DFT results

We ran PET-OMAD-S (machine-learned potential) on Hf2Se5S (No. 6) (remark: doubtful: it includes the strain energy of another functional's geometry) and found that its formation energy per atom is -1.06 eV/atom.
When Al3InP3N (No. 25) is calculated with PET-MAD-S 1.6 (machine-learned potential), the formation energy per atom is -0.61 eV/atom.
When Al2In3P5 (No. 123) is calculated with r²SCAN, the formation energy per atom is 0.03 eV/atom.
We ran rev-vdW-DF2 on LiPS (No. 11) and found that its formation energy per atom is -0.74 eV/atom.
We ran GGA-PBEsol on ZnHgSSe (No. 160) and found that its formation energy per atom is -0.41 eV/atom.
We ran r²SCAN on Cu2Co2MoNb3 (No. 99) and found that its formation energy per atom is 0.18 eV/atom.
When HfPo (No. 194) is calculated with TM, the formation energy per atom is -0.07 eV/atom.
When In5NPSb3 (No. 8) is calculated with r²SCAN, the formation energy per atom is -0.09 eV/atom.
When MnCrSe4 (No. 12) is calculated with GGA-PBEsol (remark: doubtful: it includes the strain energy of another functional's geometry), the formation energy per atom is -0.50 eV/atom.
We ran r2SCAN+D3(BJ) on Al2AuAgO4 (No. 5) and found that its formation energy per atom is -1.86 eV/atom.
When Ta4Ti (No. 69) is calculated with MACE-MPA-0 (machine-learned potential), the formation energy per atom is 0.03 eV/atom.
We ran RPA@PBEsol on L21 GaCo2Fe (remark: doubtful: it includes the strain energy of another functional's geometry) and found that its formation energy per atom is -0.25 eV/atom. As measured, it has a formation enthalpy of -103 kJ/mol (give or take 0.027, at 298 K, by direct synthesis calorimetry).
We ran HSE on MoZr2Mg (No. 123) (remark: doubtful: it includes the strain energy of another functional's geometry) and found that its formation energy per atom is -0.01 eV/atom.
We ran GGA-PBEsol on Sc3BN4 (No. 187) and found that its formation energy per atom is -1.10 eV/atom.
We ran r2SCAN+rVV10 on CuSnZn2O4 (Pmm2) (remark: doubtful: it includes the strain energy of another functional's geometry) and found that its formation energy per atom is -1.23 eV/atom.
When NiPd2TiGe2 (No. 115) is calculated with GGA-PBEsol, the formation energy per atom is -0.37 eV/atom.